PET-OMat-S (machine-learned potential) predicts that CuIn2PS2 (I-4m2) (at 4.5 GPa) has a volume of 21.8 Å³/atom.

SevenNet-0 (machine-learned potential) predicts that zinc blende Si₀.₅Ge₀.₅ (+1.5% biaxial strain parallel to (001)) has a volume of 22.2 Å³/atom.

SevenNet-0 (machine-learned potential) gives Ti₂HfSr₃O₉ (P4/mmm) (+0.5% biaxial strain parallel to (100)) a volume of 13.1 Å³/atom.

When Se (P3121) is measured, the volume is 26.10 Å³/atom (diffraction). PBE+D3(BJ) gives Se (P3₁21) a volume of 24.3 Å³/atom.